Simulation summary

formula, space group, system, expt., method, remark, result
As2SO2, C2, "+4.5% biaxial strain in the (001) plane, other dimensions held", -, HSE12, -, "calculated direct gap E_g,dir 4.225 eV"
Li2MgSiS4, I-4, +1% biaxial strain in the (001) plane, -, hybrid DFT (HSE06), -, "calculated direct gap E_g,dir 4.689 eV; E_strain 0.485 meV per atom; mean in-plane normal stress in the tension-positive convention 0.406 GPa"
Hg3ZnS2Se2, Cmm2, -, -, r2SCANh, -, "calculated direct gap E_g,dir 0.613 eV"
C4H12Si, Pnma, -, -, r2SCAN+D4, -, "calculated direct gap E_g,dir 6.317 eV"
HfTi2Pt4Sb4, Ama2, -, -, DFT (r2SCAN), -, "calculated direct gap E_g,dir 1.011 eV"
SnZn5Te6, P3m1, -, -, GLLB-SC, -, "calculated direct gap E_g,dir 1.538 eV"
Pb3Zn2Se2Te3, Imm2, -, -, AM05, -, "calculated direct gap E_g,dir 0.873 eV"
C4H12Al2B12Cl12, P21/c, at 1 GPa, -, HSE06+D3, -, "calculated direct gap E_g,dir 4.456 eV"
Ag2S3, Fdd2, -, -, PBEsol+D3, -, "calculated direct gap E_g,dir 0.891 eV"
C5N4, R3c, at 3 GPa, -, rev-vdW-DF2, -, "calculated direct gap E_g,dir 5.155 eV"
C6H10Cl4N4Pt, P-1, at 1 GPa, -, HISS, -, "calculated direct gap E_g,dir 4.867 eV"
MgTe, F-43m, at 1.5 GPa, MgTe (F-43m) at ambient pressure: band gap = 3.6 eV, B3PW91, -, "calculated direct gap E_g,dir 3.837 eV"
CsPdO6Br, P312, -, -, DFT (r2SCAN), -, "calculated direct gap E_g,dir 1.825 eV"
MgAl2TiO6, P-3m1, -, -, hybrid DFT (HSE06), -, "calculated direct gap E_g,dir 1.231 eV"
ScSb3Se4Te2, -, "nanosheet, +3% uniaxial strain in its plane, at right angles to a shortest lattice vector, other dimensions held", -, hybrid DFT (HSE06), -, "calculated direct gap E_g,dir 1.706 eV"
ilmenite-type LiNbO3, R-3, +2.25% uniaxial strain along [1-100], "unstrained LiNbO3 (R3c): smallest direct gap = 4.0 eV (single crystal, 298 K, direct transition)", GW (G0W0@HSE06), -, "calculated direct gap E_g,dir 6.313 eV"
Pb4ZnSeTe4, R3m, -, -, HSEsol, -, "calculated direct gap E_g,dir 0.994 eV"
As3TeS2, P-3m1, -, -, HSE06+D3(BJ), -, "calculated direct gap E_g,dir 0.711 eV"
Li2MgBr4, Cmmm, -0.8% uniaxial strain along [010], -, Hartree-Fock, -, "calculated direct gap E_g,dir 12.62 eV"
C14H10P4, P-1, -, -, HSE06+D3(BJ), -, "calculated direct gap E_g,dir 2.913 eV"
Ga3Al4P6As, R3m, +1.2% biaxial strain in the (0001) plane, -, GW (G0W0@r2SCAN), -, "calculated direct gap E_g,dir 2.487 eV"
zinc selenate, I41/a, +0.75% uniaxial strain along [100], -, DFT (LDA), -, "calculated direct gap E_g,dir 2.303 eV"
In2HfSe3, P21/m, -, -, SOGGA11-X, -, "calculated direct gap E_g,dir 1.987 eV"
Sr2CaGa2P4, P1, "+1.5% uniaxial strain along [100], other dimensions held", -, hybrid DFT (HSE06), -, "calculated direct gap E_g,dir 1.918 eV"
tungsten triselenide, P4/mbm, -, -, rev-vdW-DF2, -, "calculated direct gap E_g,dir 0.466 eV"
inverse perovskite Ba3GeO, Pnma, +3.6% shear strain between [001] and [100], "Ba3GeO (Pnma): optical gap = 0.58 eV (at an unstated temperature, by diffuse reflectance, on a polycrystal)", evGW0@PBEsol, -, "calculated direct gap E_g,dir 0.418 eV"
Y2TaN3O, Immm, at 5 GPa, -, DFT (LDA), doubtful: the gap is so narrow that the bands may be crossed or inverted, "calculated direct gap E_g,dir 0.052 eV"
BaSr2CaS4, Cmmm, -1% biaxial strain in the (001) plane, -, hybrid DFT (HSE06), -, "calculated direct gap E_g,dir 3.220 eV; reciprocal of the direction-averaged inverse hole effective mass 0.533 m_0; E_strain 1.755 meV per atom; mean in-plane normal stress in the tension-positive convention -1.068 GPa"
C6H11AuCl2S3, P212121, +1% uniaxial strain along [001], -, r2SCAN+D3(BJ), -, "calculated direct gap E_g,dir 3.610 eV"
cesium tetrafluoroantimonate(III), C2, on the lattice of CsAsF4, -, DFT (r2SCAN), -, "calculated direct gap E_g,dir 4.775 eV"
ordered HgSe0.8Te0.2, R3m, -, -, PBEsol0, "doubtful: the k-mesh, or the interpolation on it, may be too coarse", "calculated direct gap E_g,dir 0.258 eV"
Pd3ZnO6, Cmmm, -0.5% uniaxial strain along [010], -, hybrid DFT (HSE06), -, "calculated direct gap E_g,dir 1.190 eV; median photon energy of the optical transitions 4.700 eV; E_strain 0.262 meV per atom; stress along the uniaxial loading direction (positive for tension) -1.397 GPa"